Computed values

monoclinic Ge2TeSe4S2 [No. 5] by r2SCAN+rVV10 (remark: without LO-TO splitting) => highest Γ-point phonon frequency 320 cm-1
monoclinic GaIn5As2Sb4 [No. 5], ε_biax = +1.5% in the (001) plane by DFT (r2SCAN) => volume 32.3 Å3/atom
orthorhombic InAlMgSe4 [No. 74] by DFT (PBEsol) => transverse wave speed cT in a polycrystalline solid 2.169 km s⁻¹, ΘD (elastic) 251.8 K
tetragonal AgCoTi4 [No. 123] by rMS-RPBEl => volume 15.9 Å3/atom
CsCl-type InPd, +1.6% [110] uniaxial strain, lateral dimensions fixed by DFT (r2SCAN) => frequency of the lowest Γ-point optical mode (negative values denote imaginary frequencies) 126.2 cm-1
B20 AlPd by hybrid DFT (HSE06) => DOS within ~0.2 eV of EF 0.209 states/eV per atom
YAuIn [P-62m], on the lattice of YPdIn by WC (remark: doubtful) => DOS within ~0.2 eV of EF 0.321 states/eV per atom
tetragonal Sn2GaAlBa [No. 119], fixed BaMgGaSn2 cell by DFT (PBEsol) => mean distance to the closest neighbouring atom 2.988 angstrom, mean Al-site bond distance (CN = 4) 2.817 angstrom
YSc2InN4 [Cmmm], -0.5% biaxial strain in the (001) plane by DFT (r2SCAN) => calculated electronic band gap 1.13 eV
monoclinic Rb2H2Se [No. 15] by DFT (PBEsol) => enthalpy of formation -0.65 eV per atom
cubic Fe3Ge [No. 223] by AM05 => DOS within ~0.2 eV of EF 0.649 states/eV per atom, near-EF spin polarization -24.92 %, maximum site-projected spin moment 2.394 μB [experiment: Fe3Ge (Pm-3m): ordered moment = 2.2 μB (for Fe, magnetization and Mossbauer spectroscopy)]
rhombohedral MoLa6O12 [No. 148] by DFT (PBEsol) (remark: doubtful) => direction-averaged hole mass mh (harmonic mean) 2.781 m₀
rhombohedral SnCdGe2O6 [No. 146], fixed MgSnGe2O6 cell by r2SCAN+rVV10 (remark: without LO-TO splitting) => highest Γ-point phonon frequency 723 cm-1
tetragonal GaAgS2 by hybrid DFT (HSE06) => calculated electronic band gap 2.25 eV [experiment: band gap = 2.7 eV (300 K, thermal gap)]
Heusler Co2MnGe, uniaxial strain ε = -0.8% along [111] by DFT (r2SCAN) => a 5.677 angstrom, density 8.911 g/cm^3, mean distance to the closest neighbouring atom 2.441 angstrom, min. Mn–1NN distance 2.444 angstrom, longest Mn bond length in the first coordination shell 2.463 angstrom, avg. transverse strain εT 0.179 % [experiment: unstrained Co2MnGe (Fm-3m): a = 5.748 Å]
B1 SrO by DFT-LDA => enthalpy of formation -3.28 eV per atom [experiment: formation enthalpy = -592 kJ/mol, or -3.068 eV/atom (NaCl type, 298 K)]